{"formula": "ScInO₂Se", "sg": "P2/m, no. 10", "case": "pressure: 5 GPa", "xc": "DFT-PBEsol", "cell volume per atom [Å^3/atom]": 15.8}
{"formula": "MnBr2", "sg": "P-3m1", "xc": "DFT (LDA)", "remark": "not the ground state", "incompressibility [GPa]": 27, "experimental value": "bulk modulus = 18.7 GPa"}
{"formula": "PbZn4Se5", "sg": "I4/mmm", "case": "at 3 GPa", "xc": "vdW-DF2", "cell volume per atom [Å^3/atom]": 23.1}
{"formula": "SnSi₅C₆", "sg": "Cm, no. 8", "case": "(001) biaxial strain, ε = -3%", "xc": "GFN1-xTB (tight binding)", "theoretical bandgap energy [eV]": 1.77}
{"formula": "Sr₂TiTaO₆ (strontium titanium tantalum oxide)", "sg": "P4/mmm, no. 123", "case": "(001) biaxial strain, ε = +0.75%", "xc": "DFT-PBEsol", "unit-cell edge length a [Å]": 3.997, "lattice parameter c [Å]": 7.908, "crystallographic density D_x [g/cm3]": 6.573, "mean NN distance [Å]": 2.130, "shortest O–neighbor distance in the first coordination shell [Å]": 1.975, "longest O bond length in the first coordination shell [Å]": 1.998}
{"formula": "CdMgV₂O₇ (cadmium magnesium vanadium oxide)", "sg": "C2, no. 5", "xc": "DFT (LDA)", "enthalpy of formation [eV per atom]": -2.53}
{"formula": "Gd₂O₂Te", "sg": "I4/mmm, no. 139", "xc": "DFT-PBE", "total magnetic moment per atom [μB/atom]": 2.80}
{"formula": "PbTiO2Te", "sg": "P4/mmm", "xc": "SevenNet-0 (machine-learned potential)", "enthalpy of formation [eV per atom]": -1.25}
{"formula": "ZrPtSe₄ (zirconium platinum selenide)", "sg": "P2/c, no. 13", "case": "(100) in-plane biaxial strain of +1%, no out-of-plane cell relaxation", "xc": "PBE+D3(BJ)", "strain energy [meV atom⁻¹]": 1.760, "average in-plane normal stress (+ tensile, − compressive) [GPa]": 1.227}
{"formula": "Ti₃Se₄Te₂", "sg": "P-3m1, no. 164", "xc": "DFT (r2SCAN)", "remark": "doubtful: it includes the strain energy of another functional's geometry", "enthalpy of formation [eV per atom]": -1.10}
{"formula": "PdNiGe", "sg": "P63/mmc", "xc": "DFT-PBE", "remark": "doubtful: it includes the strain energy of another functional's geometry", "enthalpy of formation [eV per atom]": -0.28}
{"formula": "cerussite (PbCO₃)", "case": "(001) in-plane biaxial strain of +2%, no out-of-plane cell relaxation", "xc": "r2SCAN+rVV10", "hole effective mass (harmonic mean over directions) [mₑ]": 1.681, "strain energy [meV atom⁻¹]": 4.217, "average in-plane normal stress (+ tensile, − compressive) [GPa]": 2.889}
{"formula": "InAlSb₂ (indium aluminum antimonide)", "sg": "P3m1, no. 156", "case": "keeping the InGaSb₂ lattice", "xc": "PET-OMat-S (machine-learned potential)", "remark": "without LO-TO splitting", "highest Γ-point phonon frequency [1/cm]": 289}
{"formula": "Ni₄GeSi₃", "sg": "R3, no. 146", "xc": "TPSS", "theoretical bandgap energy [eV]": 0.00}
{"formula": "Cd₈S₅Se₃", "sg": "P3m1, no. 156", "xc": "DFT-PBE", "cell volume per atom [Å^3/atom]": 27.5}
{"formula": "Y₃Ni₁₃B₂ (yttrium nickel boride)", "sg": "P6/mmm, no. 191", "xc": "DFT-PBEsol", "unit-cell edge length a [Å]": 4.875, "lattice parameter c [Å]": 10.78, "crystallographic density D_x [g/cm3]": 7.866, "mean NN distance [Å]": 2.302, "shortest Y–neighbor distance in the first coordination shell [Å]": 2.815, "longest Y bond length in the first coordination shell [Å]": 3.209, "experimental value": "a = 4.959, c = 10.919 Å (233 K, neutron powder diffraction)"}